Calculated properties

We ran r2SCAN on CuTlGeS4 (I-4) (on the lattice of CuInGeS4) (remark: doubtful) and found that its ε∞ (isotropic average) is 8.980 and its n_avg (long-wavelength limit, mean over directions) is 2.997.

We ran r2SCAN on Mo3WO12 (Cm) (-2.4% biaxial strain in the (001) plane) (remark: doubtful) and found that its ε∞ (isotropic average) is 5.317 and its n_avg (long-wavelength limit, mean over directions) is 2.306.

Measurements on unstrained Ga2Se3 (F-43m) find a refractive index of 2.7 (Wemple-DiDomenico fit to the index from reflectance below the gap). Measurements on unstrained Ga2Se3 (phase not stated) find an electronic permittivity of 8.9. We ran r2SCAN+D3(BJ)-ATM on Ga2Se3 (I41md) (+2.4% biaxial strain in the (001) plane) and found that its ε∞ (isotropic average) is 5.370, its n_avg (long-wavelength limit, mean over directions) is 2.317 and its Δn (ne − no) is -0.095.

We ran r2SCAN+D3(BJ)-ATM on monoclinic AlNbO₄ (-2% isotropic strain within the (001) plane) and found that its ε∞ (isotropic average) is 3.884 and its n_avg (long-wavelength limit, mean over directions) is 1.971.

We ran PBEsol on K2HfF4Br2 (C2/m) and found that its ε∞ (isotropic average) is 2.297 and its n_avg (long-wavelength limit, mean over directions) is 1.516.

We ran r2SCAN+D3(BJ)-ATM on LiNbO2 (R3m) and found that its ε∞ (isotropic average) is 8.163 and its n_avg (long-wavelength limit, mean over directions) is 2.857.

When CsK3Au2Bi2 (Pm) is calculated with PBEsol (remark: doubtful), the ε∞ (isotropic average) is 9.098 and the n_avg (long-wavelength limit, mean over directions) is 3.016.

We ran r2SCAN on Cs₂RbGaF₆ (C2/m) and found that its ε∞ (isotropic average) is 2.213 and its n_avg (long-wavelength limit, mean over directions) is 1.488.

We ran PBEsol on MgAg₂SiTe₄ (I4̄) (remark: doubtful) and found that its ε∞ (isotropic average) is 9.871 and its n_avg (long-wavelength limit, mean over directions) is 3.142.

When CdZn₂SSe₂ (Cm) (+3% axial strain in the [100] direction) is calculated with PBEsol (remark: doubtful), the ε∞ (isotropic average) is 7.263 and the n_avg (long-wavelength limit, mean over directions) is 2.695.

We ran LDA on ordered Al₀.₅In₀.₅N (P4̄m2) (remark: doubtful) and found that its ε∞ (isotropic average) is 6.371 and its n_avg (long-wavelength limit, mean over directions) is 2.524.

When Cs2CaI2Cl2 (I4/mmm) is calculated with r2SCAN+D3(BJ), the ε∞ (isotropic average) is 2.618, the n_avg (long-wavelength limit, mean over directions) is 1.618 and the Δn (ne − no) is -0.053.